Computed values

Cl₃Cs₂FH₂ (No. 42) by r2SCAN (remark: without LO-TO splitting) → highest zone-center phonon 2832 cm⁻¹
AgIn2AsS2 (I-4m2), at 2 GPa by r2SCAN (remark: without LO-TO splitting) → highest zone-center phonon 306 cm⁻¹
Mg₆NiPd₄Pt (No. 139), under uniaxial strain of +0.8% in the [001] direction by MACE-MPA-0 (machine-learned potential) (remark: doubtful: it relaxed to a cell whose proportions differ from the given one's by over 8%; without LO-TO splitting) → highest zone-center phonon 281 cm⁻¹
Fe2P-type GePd₂ by r2SCAN (remark: without LO-TO splitting) → highest zone-center phonon 236 cm⁻¹
CdPdRhSc (No. 216), fixed ScRhNiCd cell by PBEsol (remark: without LO-TO splitting) → highest zone-center phonon 240 cm⁻¹
Cd₃HgS₂Te₂ (No. 156) by N12 (remark: without LO-TO splitting) → highest zone-center phonon 272 cm⁻¹
CsCl-type CoTi, (110)-plane biaxial strain: +2% by PET-OMat-S (machine-learned potential) (remark: without LO-TO splitting) → highest zone-center phonon 219 cm⁻¹
F₅P (No. 194), at 1.5 gigapascals by HSE06+D3 (remark: without LO-TO splitting) → highest zone-center phonon 1014 cm⁻¹
Co₂RhSnY₂ (No. 12), fixed Y₂Co₂RhGe cell by PET-OMat-S (machine-learned potential) (remark: without LO-TO splitting) → highest zone-center phonon 343 cm⁻¹
RbSnAlF6 (P1) by r2SCAN (remark: doubtful; without LO-TO splitting) → highest zone-center phonon 645 cm⁻¹
BrMg₂N (No. 166) by PBEsol (remark: without LO-TO splitting) → highest zone-center phonon 435 cm⁻¹
AlCNb₃ (No. 221) by N12 (remark: without LO-TO splitting) → highest zone-center phonon 729 cm⁻¹
InScSe₃Zn (No. 63), (010)-plane biaxial strain: +1% by PBEsol (remark: without LO-TO splitting) → highest zone-center phonon 255 cm⁻¹
GeSn₇ (No. 8), at 6 gigapascals by r2SCAN (remark: without LO-TO splitting) → highest zone-center phonon 242 cm⁻¹
Ba3CaS4 (P4/mmm) by PBEsol (remark: without LO-TO splitting) → highest zone-center phonon 281 cm⁻¹
GaInSb₂ (No. 115) by PET-MAD-S 1.6 (machine-learned potential) (remark: without LO-TO splitting) → highest zone-center phonon 212 cm⁻¹
GaRhSr (No. 129), (001)-plane biaxial strain: -1.5% by r2SCAN (remark: without LO-TO splitting) → highest zone-center phonon 239 cm⁻¹
AlCNbZr (No. 164) by PBEsol (remark: without LO-TO splitting) → highest zone-center phonon 627 cm⁻¹
LiAgAsCl6 (C2) by r2SCAN (remark: without LO-TO splitting) → highest zone-center phonon 341 cm⁻¹
HgTi (No. 129) by HSE06 (remark: without LO-TO splitting) → highest zone-center phonon 291 cm⁻¹
Ni₂ReTi₃ (No. 123), under uniaxial strain of +1.5% in the [100] direction by PBEsol (remark: without LO-TO splitting) → highest zone-center phonon 309 cm⁻¹
Au₂RhSc (No. 123), under uniaxial strain of -3% in the [110] direction by PET-MAD-S 1.6 (machine-learned potential) (remark: without LO-TO splitting) → highest zone-center phonon 222 cm⁻¹
GeLaRhY (No. 38) by PET-MAD-S 1.6 (machine-learned potential) (remark: without LO-TO splitting) → highest zone-center phonon 199 cm⁻¹
PtNiGeSi (Pmm2) by HSEsol (remark: without LO-TO splitting) → highest zone-center phonon 414 cm⁻¹
Al₂LaZn₂ (No. 139) by PET-OMat-S (machine-learned potential) (remark: without LO-TO splitting) → highest zone-center phonon 260 cm⁻¹
As₂In₅NP₂ (No. 160), at 3 gigapascals by PBEsol (remark: without LO-TO splitting) → highest zone-center phonon 511 cm⁻¹
GeI₆Na₂Sn (No. 146) by PBEsol (remark: without LO-TO splitting) → highest zone-center phonon 146 cm⁻¹
Ca₃SSe₂ (No. 71) by PET-OMAD-S (machine-learned potential) (remark: without LO-TO splitting) → highest zone-center phonon 227 cm⁻¹
MgO (No. 160) by r2SCAN (remark: without LO-TO splitting) → highest zone-center phonon 673 cm⁻¹; vs observed: MgO (rocksalt, Fm-3m): highest zone-centre phonon 396.5 cm⁻¹ (single crystal, 295 K, infrared reflectance)
MgBiSbF12 (P1), +3% biaxial strain in the (001) plane, other dimensions held by rVV10 (remark: without LO-TO splitting) → highest zone-center phonon 635 cm⁻¹
AsIn₄PSb₂ (No. 25), (001)-plane biaxial strain: +0.5% by PET-OMat-S+D3(BJ) (machine-learned potential) (remark: without LO-TO splitting) → highest zone-center phonon 276 cm⁻¹
Ba3SrGa4Si4 (P-6m2), -2.25% uniaxial strain along [0001] by r2SCAN (remark: without LO-TO splitting) → highest zone-center phonon 350 cm⁻¹